First-principles data

crystal & symmetry & case & method & remark & V/N [Å³/atom] & expt. \\
\hline
LaCoPbN & P4/nmm, tetragonal & - & DFT (r2SCAN) & - & 19.4 & - \\
MnPdP & P4/nmm, tetragonal & - & MACE-MPA-0 (machine-learned potential) & - & 14.1 & - \\
CaAg2Ge2 & I4/mmm, tetragonal & biaxial ε_∥ = +1.5%, (001) plane & TM & doubtful: the cell isn't fully relaxed & 20.1 & unstrained CaAg2Ge2 (I4/mmm): volume 20.49 Å³/atom (diffraction) \\
Lu3Zn4Si2 & P-62m, hexagonal & - & hybrid DFT (HSE06) & - & 18.2 & - \\
As2OS2 & P4/nmm, tetragonal & - & r2SCAN+D3(BJ) & - & 16.6 & - \\
V4RhPt & F-43m & +1.2% biaxial strain in the (001) plane & DFT (PBEsol) & - & 13.3 & - \\
Cs6AgAuS2 & P-6m2 & - & hybrid DFT (HSE06) & - & 56.6 & - \\
BaSnO3 & R-3 & at 5 GPa & PET-OMat-S (machine-learned potential) & - & 16.0 & BaSnO3 (Pm-3m) at ambient pressure: volume 13.87 Å³/atom (diffraction) \\
MgHg2S3 & Cc & - & SevenNet-0 (machine-learned potential) & - & 25.7 & - \\
Ti4Pd2Si3Ge & Amm2, orthorhombic & - & MACE-MPA-0 (machine-learned potential) & - & 15.1 & - \\
TaPd2Au & I4/mmm, tetragonal & - & HISS & - & 15.6 & - \\
NbP2 & C2/m, monoclinic & - & SG4 & - & 15.5 & - \\
YC & Cmcm, orthorhombic & - & hybrid DFT (HSE06) & - & 16.0 & - \\
Co5PdAl6 & Cmmm, orthorhombic & uniaxial strain ∥ [010]: +0.5% & PET-OMat-S (machine-learned potential) & - & 12.2 & - \\
Sn6Ge5Si & P3m1 & - & SevenNet-l3i5 (machine-learned potential) & - & 29.4 & - \\
Ba2ScAl3O8 & P3 & - & DFT (r2SCAN) & - & 15.8 & - \\
Zr2Co2Li & Immm & -2% uniaxial strain along [010] & DFT (PBEsol) & - & 15.1 & - \\
PtTi & C2/m, monoclinic & - & PET-OMAD-S (machine-learned potential) & - & 15.3 & PtTi (Pm-3m): volume 16.26 Å³/atom (diffraction) \\
1T-PdSe2 & - & - & DFT (PBEsol) & - & 19.2 & PdSe2 (Pbca): volume 21.20 Å³/atom (diffraction) \\
GeGa2S4 & C2/m, monoclinic & - & DFT (PBEsol) & - & 19.2 & - \\
Sr2AuSn & Amm2, orthorhombic & - & HSEsol & - & 32.2 & - \\
C6H2Br2N2O & P212121 & at 4 GPa & PET-OMat-S+D3(BJ) (machine-learned potential) & - & 11.7 & C6H2Br2N2O (P212121) at ambient pressure: volume 13.87 Å³/atom (200 K, diffraction) \\
Ga2Al4As5P & P3m1, trigonal & - & GFN1-xTB (tight binding) & - & 22.2 & - \\
Co4Ni2Pd3 & Immm, orthorhombic & - & MACE-MPA-0 (machine-learned potential) & - & 12.7 & - \\
LiYNiSn & F-43m, cubic & - & DFT (r2SCAN) & - & 17.4 & - \\
Ge2Si7C & Imm2, orthorhombic & - & MACE-MPA-0 (machine-learned potential) & - & 18.7 & - \\
Ni7Si & Fm-3m, cubic & - & PET-OMat-S (machine-learned potential) & - & 10.7 & - \\
CaAs2O4 & I4/mmm, tetragonal & - & SevenNet-0 (machine-learned potential) & - & 13.8 & - \\
Ti2HfTaC2N2 & C2/m & - & hybrid DFT (HSE06) & - & 10.5 & - \\
Ta7Co6 & R-3m, rhombohedral & at 6 GPa & DFT (r2SCAN) & - & 13.8 & - \\
NiAgPd2In2 & P3m1, trigonal & - & MACE-MPA-0 (machine-learned potential) & - & 16.8 & - \\
Ni3Pb4 & C2/m, monoclinic & - & DFT (PBEsol) & - & 19.5 & - \\